Computed values

(010)-oriented Ga₃NPAs surface (space group Cm, No. 8), 7.3 Å film by r2SCAN+D3(BJ) → ionization potential 5.6 eV
InAl2N2P (space group P3m1), (11-20) surface, 5.2 Å film by PBEsol → ionization potential 5.1 eV
(100)-oriented Sr₂TiSnO₆ surface (space group P4/mbm, No. 127), 11.3 Å film by r2SCAN → ionization potential 6.5 eV
ordered W₀.₇₅Mo₀.₂₅S₁.₅Se₀.₅ (space group Cm, No. 8), atomically thin sheet, 1 layer by HSE06 (remark: doubtful) → ionization potential 6.1 eV
ZrSiO4 (space group I41/amd), (110) surface, 7.0 Å film by PBEsol → ionization potential 7.8 eV
(101̄0)-oriented wurtzite AlN surface, 5.4 Å film by PBE → ionization potential 5.7 eV [experiment: AlN (P63mc): ionisation energy = 9.5 eV (air-exposed epitaxial film, unchanged after sputter and anneal, synchrotron ARUPS)]
tetradymite-type Bi2Te2Se (space group R-3m), sheet, 3 layers by PBE+D3 → ionization potential 5.1 eV
(110)-oriented PbTe surface (space group Fm3̄m, No. 225), 4.5 Å film by HSE06 → ionization potential 4.9 eV [experiment: PbTe (Fm-3m): ionisation energy = 5 eV (photoemission threshold)]
Bi2Sb4Se6Te3, sheet by PBE+D3(BJ) → ionization potential 5.5 eV
(010)-oriented Na₃Ag₂F₅ surface (space group Immm, No. 71), 7.3 Å film by PBE → ionization potential 5.1 eV
SnSi3 (space group R3m), (11-20) surface, 4.0 Å film, hydrogen-capped by HSEsol → ionization potential 5.5 eV
HfZrS4 (space group P2/m), sheet, 2 layers by optB88-vdW → ionization potential 6.8 eV
InGa2N3 (space group Cmc21), (100) surface, 15.0 Å film by PW91 → ionization potential 6.0 eV
(112̄0)-oriented ordered Ga₀.₄Al₀.₆Sb surface (space group R3m, No. 160), 6.6 Å film by PBE → ionization potential 4.8 eV
(101̄0)-oriented wurtzite ZnO surface (space group P6₃mc, No. 186), 14.0 Å film by HSE06@PBE → ionization potential 7.3 eV [experiment: ionisation energy = 7.82 eV ((10-10) face)]
ferroelectric LiNbO3 (space group R3c), (11-20) surface, 7.8 Å film by PBE → ionization potential 7.2 eV
(112̄0)-oriented ordered PbS₀.₅Se₀.₅ surface (space group P3m1, No. 156), 10.4 Å film by LDA → ionization potential 4.7 eV
YNbO4 (space group P2/c), (001) surface, 10.5 Å film by PBE → ionization potential 7.3 eV
(110)-oriented chalcopyrite MgSiAs₂ surface, 6.3 Å film by WC → ionization potential 5.0 eV
(112̄0)-oriented In₂AlP₂As surface (space group P3m1, No. 156), 6.2 Å film by PW91 → ionization potential 5.3 eV
GeSe, sheet by HSE06 → ionization potential 4.9 eV
(110)-oriented Zn₂SO surface (space group P4/mmm, No. 123), 9.5 Å film by r2SCAN → ionization potential 5.6 eV
Pb3S2Se (space group P-3m1), (11-20) surface, 8.4 Å film by HSE06 → ionization potential 5.0 eV
β-GaSe, atomically thin sheet, 1 layer by LDA → ionization potential 5.9 eV [experiment: GaSe (P-6m2): ionisation energy = 5.4 eV (ultraviolet photoemission in ultrahigh vacuum)]